According to PBEsol, orthorhombic SrCaPt2Zn (Imm2) (remark: without LO-TO splitting) has an ω_max(Γ) of 208 1/cm. According to PBEsol, KSe (P63/mmc) (remark: without LO-TO splitting) has an ω_max(Γ) of 252 1/cm. At the PET-OMAD-S+D3(BJ) (machine-learned potential) level, tetragonal SnCl4 (I-42m) (remark: without LO-TO splitting) shows an ω_max(Γ) of 381 1/cm. At the PBEsol level, KNa2ZnH5 (Immm) (remark: without LO-TO splitting) shows an ω_max(Γ) of 1267 1/cm. At the PET-OMat-S (machine-learned potential) level, orthorhombic Pb2Sn2SSe3 (Pmm2) (uniaxial strain ∥ [010]: +1.5%, transverse dimensions constant) (remark: without LO-TO splitting) shows an ω_max(Γ) of 184 1/cm. At the HSE06 level, CaZrIr2 (P4/mmm) (remark: without LO-TO splitting) shows an ω_max(Γ) of 266 1/cm. According to r2SCAN, orthorhombic Zr3Ru (Immm) (remark: without LO-TO splitting) has an ω_max(Γ) of 219 1/cm. According to PET-MAD-S 1.6 (machine-learned potential), monoclinic CaLaLiS3 (C2/m) (remark: without LO-TO splitting) has an ω_max(Γ) of 384 1/cm. According to r2SCAN, orthorhombic Co4ZrTaSi4 (Cmmm) (remark: without LO-TO splitting) has an ω_max(Γ) of 549 1/cm. At the PBEsol level, MgCdZnO3 (P21/m) (remark: without LO-TO splitting) shows an ω_max(Γ) of 527 1/cm. At the r2SCAN level, monoclinic MgSbS2Br (C2/m) (remark: without LO-TO splitting) shows an ω_max(Γ) of 341 1/cm. According to PBEsol, tetragonal BaZrN2 (I-42d) (remark: without LO-TO splitting) has an ω_max(Γ) of 777 1/cm. At the PBEsol level, CsNaPdH2 (I4mm) (remark: without LO-TO splitting) shows an ω_max(Γ) of 1768 1/cm. According to PBEsol, rhombohedral Al2B3N5 (R3m) ((0001) in-plane biaxial strain of -1.5%) (remark: without LO-TO splitting) has an ω_max(Γ) of 1215 1/cm. According to PBEsol, Ni5SnSb (P4/mmm) (remark: without LO-TO splitting) has an ω_max(Γ) of 262 1/cm. At the r2SCAN level, Pb5Se4Te (R-3m) (remark: without LO-TO splitting) shows an ω_max(Γ) of 147 1/cm. According to MACE-MPA-0 (machine-learned potential), rhombohedral MgCu4S3Te2 (R3m) (remark: without LO-TO splitting) has an ω_max(Γ) of 311 1/cm. According to r2SCAN, monoclinic Ga4SiO8 (C2/m) (remark: without LO-TO splitting) has an ω_max(Γ) of 870 1/cm. According to PBEsol, orthorhombic Mn2B2Si (Cmmm) (-2.4% biaxial strain parallel to (001), zero out-of-plane strain) (remark: without LO-TO splitting) has an ω_max(Γ) of 1033 1/cm. At the rVV10 level, trigonal Sn2SiS3Se3 (P3m1) (remark: without LO-TO splitting) shows an ω_max(Γ) of 426 1/cm. At the MACE-MPA-0 (machine-learned potential) level, A15 Ta3Au (+1% axial strain in the [001] direction) (remark: without LO-TO splitting) shows an ω_max(Γ) of 89 1/cm. According to HSE06, orthorhombic Fe2InB2 (Cmmm) (remark: not the ground state; without LO-TO splitting) has an ω_max(Γ) of 862 1/cm. According to r2SCAN, tetragonal HfZr5Rh4Cu2 (I4mm) ((110) in-plane biaxial strain of +3%) (remark: without LO-TO splitting) has an ω_max(Γ) of 220 1/cm. According to PBEsol, 2H delafossite CuAlO2 (-3.6% biaxial strain parallel to (11-20), zero out-of-plane strain) (remark: without LO-TO splitting) has an ω_max(Γ) of 909 1/cm. Measurements on unstrained CuAlO2 (delafossite, R-3m) find a highest zone-centre phonon of 767 cm⁻¹ (powder, Raman spectroscopy).